Simulation summary

crystal & symmetry & method & shear modulus [GPa] & Young's modulus [GPa] & Poisson ratio & density [g/cm³] & hydrostatic bulk modulus [GPa] & universal anisotropy index & experimental value \\
\hline
SrNiTeO$_{6}$ & P312, no. 149 & r²SCAN+U & 54.7 & 141 & 0.29 & 5.17 & 105 & 0.91 & - \\
CaMn$_{2}$Bi$_{2}$ & P-3m1, no. 164 & r²SCAN+rVV10 & 23.6 & 60.0 & 0.27 & 6.82 & 43.6 & 0.46 & bulk modulus 38.6 GPa (trigonal La2O3-type, single crystal, 296 K, single-crystal XRD compression curve) \\
AgSb & Cmcm, no. 63 & r²SCAN+rVV10 & 21.2 & 57.9 & 0.37 & 8.53 & 72.2 & 2.8 & - \\
WCrB & Pnma & DFT (r2SCAN) & 195 & 490 & 0.26 & 12.8 & 336 & 0.21 & - \\
CaZnIn & Pnma, no. 62 & DFT (r2SCAN) & 33.2 & 81.4 & 0.22 & 5.16 & 48.5 & 0.25 & - \\
CuAsO$_{4}$ & C2/m, no. 12 & r²SCAN+rVV10 & 46.7 & 118 & 0.26 & 5.36 & 48.3 & 41 & - \\
Sc2IrZn & Fm-3m & DFT (r2SCAN) & 50.3 & 133 & 0.33 & 8.33 & 128 & 0.41 & - \\
Pr$_{2}$Co$_{2}$SiC & Immm, no. 71 & DFT (r2SCAN) & 38.2 & 102 & 0.34 & 6.74 & 99.7 & 1.9 & - \\
Ag5HgSbO6 & P-31c & DFT (r2SCAN) & 20.3 & 57.5 & 0.42 & 8.44 & 114 & 2.5 & - \\
UOsB4 & Cmmm & DFT (r2SCAN) & 196 & 466 & 0.19 & 12.7 & 250 & 0.13 & - \\
Ca$_{6}$Mg$_{5}$Al & Immm, no. 71 & DFT (r2SCAN) & 17.6 & 43.7 & 0.24 & 1.78 & 28.4 & 3.2 & - \\
Hf$_{3}$Zr$_{3}$MnTe$_{2}$ & P-62m, no. 189 & DFT (r2SCAN) & 56.3 & 145 & 0.29 & 9.75 & 113 & 0.50 & - \\